Computed values

| formula | space group | case | method | result | lab value |
|---|---|---|---|---|---|
| CdLa<sub>2</sub>MnO<sub>6</sub> | R3 | R3 order with 57% unlike pairs | HSE | cell volume per atom 13 Å³/atom | - |
| K<sub>2</sub>PdSe<sub>2</sub> | Immm | - | AM05 | computed minimum vertical band gap 1.212 eV | - |
| BaF<sub>2</sub> | P4/nmm | - | HSE | computed minimum vertical band gap 8.479 eV | BaF2 (Fm-3m): smallest direct gap 11.0 eV (far-UV reflectance) |
| NaCdBr3 | R-3 | - | GGA-PBEsol | computed band gap 2.9 eV | - |
| Heusler NbCo2Al | Fm-3m | -1.5% uniaxial strain along [001], other dimensions held | PET-OMat-S (machine-learned potential) | strain-induced change in total energy 2.806 meV atom⁻¹; uniaxial normal stress (compression negative) -4.555 GPa | - |
| Cu<sub>2</sub>AlGaO<sub>4</sub> | P-6m2 | - | BEEF-vdW | cell volume per atom 11 Å³/atom | - |
| Hg3BeS4 | R3m | - | r²SCAN | cell volume per atom 23 Å³/atom | - |
| Cu<sub>4</sub>S<sub>3</sub>Se | P-4m2 | - | MACE-MPA-0 (machine-learned potential) | elastic constant C<sub>44</sub> 34.25 GPa; Hill-averaged Poisson ratio 0.367; longitudinal wave speed c<sub>L</sub> in a polycrystal 4.617 km s⁻¹; polycrystalline transverse sound velocity 2.118 km s⁻¹; Debye temperature from elastic constants 267.5 K | - |
| TaPt6Pb | P4/mmm | - | PET-MAD-S 1.6 (machine-learned potential) | Hill shear modulus 62.22 GPa; E<sub>Hill</sub> 167.1 GPa; elastic constant C<sub>11</sub> 274.0 GPa; elastic constant C<sub>12</sub> 139.6 GPa; elastic constant C<sub>13</sub> 130.6 GPa; elastic constant C<sub>33</sub> 246.1 GPa | - |
| SrPbF6 | R-3 | on the lattice of SrSnF6 | GGA-PBEsol | average electron effective mass 1.01 m_e | - |
| NiGe<sub>2</sub> | Cmce | +2% biaxial strain in the (010) plane | r²SCAN | distance from Ge to its farthest first-shell neighbor 3.113 angstrom; out-of-plane strain ε<sub>⊥</sub> for the (010) orientation -1.315 % | - |
| MoW<sub>2</sub>S<sub>4</sub>Se<sub>2</sub> | P-3m1 | - | vdW-DF-cx | density of states within about 0.2 eV of the Fermi energy 0.403 states/eV per atom | - |